Calculations on RuPtNi2Al4 intermetallic in R-3m with SevenNet-0 (machine-learned potential) yield an atomic volume of 13.1 Å³ per atom.
With r2SCAN meta-GGA, we obtain for ordered Ga0.5Al0.5P in P3m1 an atomic volume of 20.4 Å³ per atom.
With PET-OMAD-S (machine-learned potential), we obtain for HfSi5C6 in P3m1 an atomic volume of 11.2 Å³ per atom.
Calculations on ordered Hf0.75Ti0.25O2 in C222 with DFT (PBE) yield an atomic volume of 13.5 Å³ per atom.
Calculations on tetragonal Sr2ZnMoO6 with MACE-MPA-0 (machine-learned potential) yield an atomic volume of 12.9 Å³ per atom. When it is measured, the volume is 12.46 Å³/atom (diffraction).
Calculations on CsTlBrF2 in Imm2 with DFT (PBE) yield an atomic volume of 29.4 Å³ per atom.
Calculations on ZrMoCSn in Pmm2 with DFT (PBE) yield an atomic volume of 19.8 Å³ per atom.
Calculations on Ba2PbTiO6 in Pmm2 (-3.6% uniaxial strain along [100]) with DFT (PBEsol) yield an atomic volume of 14.2 Å³ per atom.
Calculations on trigonal Te in P3121 (at p = 6 GPa) with DFT-LDA yield an atomic volume of 27.9 Å³ per atom. In experiments on Te (P3121) at ambient pressure, the volume is 33.94 Å³/atom (diffraction).
Calculations on WO3 (tungsten oxide) in P4/nmm (at p = 8 GPa) with r2SCAN meta-GGA yield an atomic volume of 13.5 Å³ per atom. In the lab, WO3 (P4/nmm) at ambient pressure shows a volume of 13.83 Å³/atom (diffraction).
Calculations on Hf2ZrNbO8 (hafnium zirconium niobium oxide) in Pmm2 (uniaxially strained by +2.4% along [001]) with DFT (PBEsol) yield an atomic volume of 10.9 Å³ per atom.
Calculations on B2 CsAu with PET-OMat-S+D3(BJ) (machine-learned potential) yield an atomic volume of 38.2 Å³ per atom. As measured, CsAu (Pm-3m) has a volume of 38.71 Å³/atom (diffraction).